DFT results

| Compound | Space group | Case | Method | Remark | Result | experiment |
|---|---|---|---|---|---|---|
| WC-type MoP | - | +1% biaxial strain in the (10-10) plane | r2SCAN | - | calculated bandgap energy 0.00 eV | unstrained MoP (P-6m2): band gap 0 eV (a metal, no gap) |
| Cd2ZnSeTe2 | Imm2, No. 44 | - | r2SCAN | - | effective mass of electrons 0.10 m_e | - |
| Sn2Ge3S2Te3 | Cm | -2.4% uniaxial strain along [010], other dimensions held | r2SCAN | - | calculated bandgap energy 0.40 eV | - |
| zinc-blende GaBi | F-43m | -3% biaxial strain in the (110) plane | PET-MAD-S 1.6 (machine-learned potential) | - | atomic volume 30.7 Å^3/atom | - |
| Ti3C2F | P-4m2, No. 115 | +1.12% shear strain between [100] and [001] | PBE | - | electronic density of states near the Fermi level (within about 0.2 eV) 0.829 states/eV per atom; strain energy per atom 0.197 meV/atom; tangential stress 0.478 GPa | - |
| RuPb2TaO6 | Fm-3m, No. 225 | - | PBE | without LO-TO splitting | highest-frequency Γ mode without LO–TO splitting 778 1/cm | - |
| ordered Zr0.75Hf0.25O2 | P-43m, No. 215 | - | PBE | - | calculated bandgap energy 4.21 eV | - |
| TiPtS2Se2 | P2/m, No. 10 | - | PBE+D3(BJ) | - | E_f -0.76 eV atom⁻¹ | - |
| HfTiCu2Ge2 | I4mm, No. 107 | +2.4% biaxial strain in the (110) plane | PBEsol | - | electronic density of states near the Fermi level (within about 0.2 eV) 0.334 states/eV per atom; average in-plane stress (tensile positive) 7.728 GPa | - |
| CuScW2O8 | P2, No. 3 | - | LDA | doubtful | effective mass of electrons 1.52 m_e | - |
| Li2GeS3 | Cmc21, No. 36 | - | PBEsol | - | calculated bandgap energy 2.35 eV | - |
| ordered Mg0.4Zn0.6Se | R3m, No. 160 | - | LDA | - | calculated minimum direct band gap 1.416 eV | - |
| TiNb2MoN4 | P2/m | - | PW91 | doubtful: it includes the strain energy of another functional's geometry | E_f -1.03 eV atom⁻¹ | - |
| LaScO3 | P3m1, No. 156 | - | SevenNet-l3i5 (machine-learned potential) | without LO-TO splitting | highest-frequency Γ mode without LO–TO splitting 559 1/cm | - |
| HfZrSiPd | Pm, No. 6 | - | PBEsol | - | E_f -0.71 eV atom⁻¹ | - |
| Mg5S3SeTe | Imm2 | - | r2SCAN | - | E_f -1.47 eV atom⁻¹ | - |